DFT results

Compound  Space group  Case  Method  Remark  Bulk modulus B_0 [GPa]  expt.
PdSi  Pm-3m  at 3 GPa  r2SCAN meta-GGA  -  179  -
MgAs2  Cmce  on the lattice of MgP2  r2SCAN meta-GGA  -  107  -
MgZrPdAg  F-43m  -  PET-OMat-S (machine-learned potential)  -  101  -
Zn2In2GaGe  P1  -  PET-MAD-S 1.6 (machine-learned potential)  doubtful  48  -
Mn2Cr3GaS8  R-3m  -  GGA-PBEsol  not the ground state  92  -
CsIrS2  P63/mmc  -  GGA-PBEsol  -  78  -
Sr3NbN3  Cmcm  -  PET-OMat-S (machine-learned potential)  -  68  -
zinc-blende Si0.5Ge0.5  -  -  GGA-PBEsol  -  82  -
CaZnGe  P63/mmc  -  GGA-PBEsol  -  55  -
NiPt2Cu4  R3m  -  EAM (force field)  -  152  -
ordered Hg0.5Zn0.5S0.75Se0.25  R3m  -  PET-MAD-S 1.6+D3(BJ) (machine-learned potential)  -  63  -
Hf2BAs  Cmcm  -  GGA-PBEsol  -  144  -
SrMg5  P6/mmm  -  SevenNet-l3i5 (machine-learned potential)  -  29  -
Mo3Rh  Pm-3n  -  r2SCAN meta-GGA  -  280  -
PdAu4  Immm  -  EAM (force field)  -  172  -
Ga6N2P3As  P3m1  -  GGA-PBEsol  -  95  -
InTlH6  Fm-3m  -  DFT-LDA  -  47  -
HfPt3  Pm-3m  on the lattice of CrPt3  MACE-MPA-0 (machine-learned potential)  -  362  -
La4In5Se13  Pbam  on the lattice of La4In5S13  r2SCAN meta-GGA  -  104  -
LiCd2GaSe4  I-42m  -  MACE-MPA-0+D3(BJ) (machine-learned potential)  -  43  -
Ti5WFe4  P4/mmm  at 4 GPa  r2SCAN meta-GGA  -  219  -
VSi2 (vanadium disilicide)  I4/mmm  on the lattice of VGe2  PET-OMat-S (machine-learned potential)  -  109  unstrained VSi2 (P6222): bulk modulus = 167.2 GPa (single crystal, Hill average of measured single-crystal elastic constants)
SrCd2As2  P-3m1  -  GGA-PBEsol  -  54  -
ZrRuCoAl  F-43m  -  GGA-PBEsol  -  195  -
Cu4CdSnS6  P2/m  -  PET-OMat-S (machine-learned potential)  -  74  -
NbCo4Pt  F-43m  -  r2SCAN meta-GGA  doubtful  224  -
Hg3STe2  Imm2  on the lattice of Cd3STe2  GGA-PBEsol  -  51  -
ordered MgCd0.25Hg0.75LaIn  P-43m  on the lattice of Mg4La4Zn3CdIn4  PET-OMat-S (machine-learned potential)  -  61  -
YScTl2Se4  P2/m  -  GGA-PBEsol  -  47  -
beta-indium(II) selenide  -  started as P63/mmc  vdW-DF3-opt2  -  26  InSe (3-layer polytype, R3m): bulk modulus = 24 GPa (single crystal, single-crystal X-ray diffraction under pressure)
Hg2STe  Pmc21  -  Stillinger-Weber (force field)  -  52  -
β-chromium heminitride  -  -  HSE06 hybrid DFT  -  332  bulk modulus = 275 GPa